DFT results

DFT (PBE) run on tetragonal K3Ta2NbS9 (space group P4/mmm) (remark: doubtful: it includes the strain energy of another functional's geometry) finished: enthalpy of formation = -0.97 eV per atom
DFT (r2SCAN) run on Ti2SSe3, two-dimensional (2D) nanosheet, +0.75% uniaxial strain in its plane, at right angles to a shortest lattice vector (remark: doubtful) finished: D(E) averaged from about 0.2 eV below to about 0.2 eV above E_F = 0.189 states/eV per atom
PET-MAD-S 1.6 (machine-learned potential) run on tetragonal CuO (space group P4_2/mmc), -2% uniaxial strain along [110] (remark: without LO-TO splitting) finished: maximum zone-center phonon frequency (no LO-TO splitting) = 544 cm⁻¹; vs observed: unstrained CuO (monoclinic tenorite, C2/c): highest zone-centre phonon = 633.5 cm⁻¹ (powder, in situ Raman)
DFT (PBEsol) run on Ge2SSe, sheet, +2% uniaxial strain in its plane, at right angles to a shortest lattice vector finished: E_vac − E_VBM = 4.45 eV
DFT (PBE) run on Co6PdNi (space group Pm) finished: D(E) averaged from about 0.2 eV below to about 0.2 eV above E_F = 1.093 states/eV per atom, DOS spin polarization near E_F = -73.71 %, maximum local spin moment = 1.739 Bohr magnetons
MACE-MPA-0 (machine-learned potential) run on rhombohedral CuZn (space group R-3m), +2.25% biaxial strain in the (0001) plane finished: strain energy per atom = 7.198 meV atom⁻¹, average in-plane stress (σ_xx + σ_yy)/2 (tensile > 0) = 3.706 GPa
DFT (LDA) run on SrO (space group P4/nmm) (remark: doubtful) finished: hole conductivity effective mass (directional harmonic mean) = 1.489 m_e
DFT (PBEsol) run on VReS4, two-dimensional (2D) nanosheet finished: E_vac − E_VBM = 5.72 eV
DFT (PBE) run on CuPt-ordered InGaAs2 (space group R3m), -1% biaxial strain in the (0001) plane finished: strain energy per atom = 1.970 meV atom⁻¹, average in-plane stress (σ_xx + σ_yy)/2 (tensile > 0) = -1.202 GPa
PET-OMat-S (machine-learned potential) run on orthorhombic ZrHf3Si2Ge2 (space group Pmm2) finished: frequency of the lowest Γ-point optical mode (negative values denote imaginary frequencies) = -51.43 cm⁻¹
mBJ run on cubic BaSrNiWO6 (space group F-43m) finished: maximum local spin moment = 1.807 Bohr magnetons
vdW-DF2 run on cubic Rb4GeS4 (space group P-43m), -4.5% biaxial strain in the (001) plane (remark: doubtful) finished: electron band mass = 0.45 m_e
DFT (r2SCAN) run on NbSeTe (space group P63mc) (remark: doubtful: it includes the strain energy of another functional's geometry) finished: enthalpy of formation = -0.73 eV per atom
DFT (PBEsol) run on monoclinic Li3AuH4O4 (space group Cm) finished: hole conductivity effective mass (directional harmonic mean) = 0.461 m_e
DFT (PBE) run on rock-salt YSb finished: mean atomic volume = 29.7 A^3/atom; vs observed: volume = 29.28 Å³/atom (diffraction)
DFT (LDA) run on hexagonal K6ZnSe4 (space group P6_3mc) (remark: doubtful: it includes the strain energy of another functional's geometry) finished: enthalpy of formation = -1.11 eV per atom